We ran r²SCAN+U on Sr2CrRuO6 in I4/m and found that its magnetic moment is 0.00 μB/atom.
We ran DFT (PBE) on Pb3O5Te in Cmc21 and found that its ρ is 7.19 g/cc, its energy relative to competing phases is -9 meV/atom and its E_coh is 4.09 eV per atom. As measured, Pb3O5Te (cubic) has a density of 6.48 g/cm³ (powder).
When Li15Al2Si3 in R3m is calculated with DFT (PBE), the ΔH_f is -0.21 eV per atom.
We ran r²SCAN+U on Mn4MgO8 in Imm2 and found that its ρ is 4.30 g/cc and its energy relative to competing phases is 60 meV/atom.
We ran hybrid DFT (HSE06) on AlRbTe2O8 in C2/m and found that its calculated energy gap is 3.40 eV.
We ran DFT (r2SCAN) on SnVTa2 in P42/mmc and found that its magnetic moment is 0.00 μB/atom.
When AlNaSe2 in I-42d is calculated with hybrid DFT (HSE06), the ΔH_f is -1.19 eV per atom.
When Zn15Lu4 in Pmmm is calculated with DFT (r2SCAN), the shear modulus of elasticity is 30.1 GPa and the tensile modulus is 81 GPa.
When Ta2O2Cl5 in C2/m is calculated with r²SCAN+rVV10, the magnetic moment is 0.00 μB/atom.
When P (phosphorus) in I4/mmm is calculated with optB86b-vdW, the cell volume per atom is 15.1 Å³ per atom. When P (Cmce) is measured, the volume is 19.03 Å³/atom (293 K, diffraction).
When Sn3Na2 in P21/m is calculated with DFT (r2SCAN), the magnetic moment is 0.00 μB/atom.
When H3O11V4 in Pc is calculated with r²SCAN+U, the calculated minimum vertical gap between the valence and conduction bands is 0.86 eV.
We ran r²SCAN+U on Rb2VCl4 in I4/mmm and found that its maximum on-site magnetic moment is 2.51 μB, its magnetization is 0.00 T and its min(E_non-FM) − E_FM is -31 meV per magnetic atom.
We ran DFT (r2SCAN) on FeMn3Ba2As4 in P42/mcm and found that its ρ is 5.76 g/cc, its energy relative to competing phases is 41 meV/atom, its E_coh is 3.86 eV per atom and its D(E_F) is 0.34 per eV per atom.
When SrSO4·H2O in P32 is calculated with r²SCAN+rVV10, the ΔH_f is -2.00 eV per atom.
We ran DFT (PBE) on MnAg2O3 in C2/m and found that its ρ is 6.86 g/cc and its E_coh is 3.90 eV per atom.